WSe3 (P6/mmm) was studied in DFT-PBEsol, where its c33 equals 163.4 GPa and its c44 equals 13.53 GPa.
Within DFT-r2SCAN, AlGa3P4 (P-43m, no. 215) (biaxially strained by +1.2% in the (001) plane) is found to have an average electron effective mass of 0.31 mₑ.
Within DFT (LDA), Hg6ZnS7 (I-4m2, no. 119) is found to have a formation energy per atom of -0.33 eV/atom.
B2NSb (P3m1, no. 156) was studied in DFT-PBE, where its mean atomic volume equals 12.2 Å³/atom.
Within DFT-PBEsol, LaYAl2O6 (I-42m, no. 121) (biaxially strained by +2% in the (100) plane) is found to have an average electron effective mass of 0.65 mₑ.
ScBi2FeO6 (R3, no. 146) ([11-20]–[0001] shear strain: +2.25%) was studied in revPBE (remark: not the ground state), where its magnetic moment per atom equals 0.50 μB/atom.
Within DFT-PBEsol, Cs2YAsSe (P-6m2, no. 187) is found to have a mean atomic volume of 42.6 Å³/atom.
Within DFT-PBEsol, CaFeO2 (P4/mmm, no. 123) is found to have a length of lattice vector a of 3.782 angstrom, a c of 3.167 angstrom, a mass density of 4.690 g/cm3 and a mean nearest-neighbor separation of 2.035 angstrom. Measurements on it find a = 3.891, c = 3.354 Å (diffraction).
PtPdSi (P-62m, no. 189) was studied in DFT-PBE, where its lowest q = 0 optical phonon frequency ν_opt (minus sign if imaginary) equals 47.55 cm-1.
Within DFT-PBE, YMnBi2 (I4/mmm, no. 139) (biaxially strained by +3% in the (100) plane) is found to have a D(E) averaged from about 0.2 eV below to about 0.2 eV above EF of 0.523 states/eV per atom, a DOS spin polarization near EF of -49.37 %, a largest local magnetic moment (spin contribution) of 3.890 μ_B, an energy relative to the unstrained structure of 11.34 meV/atom and a direction-averaged in-plane stress σip (positive for tension) of 2.365 GPa.
Ge2In2O5 (P-3m1, no. 164) was studied in r²SCAN+rVV10, where its hole effective mass (harmonic mean over directions) equals 1.180 mₑ.
Within DFT-PBE, KScHf2O6 (P4/mmm, no. 123) is found to have a length of lattice vector a of 4.056 angstrom, a c of 8.182 angstrom, a mass density of 6.624 g/cm3 and a mean nearest-neighbor separation of 2.184 angstrom.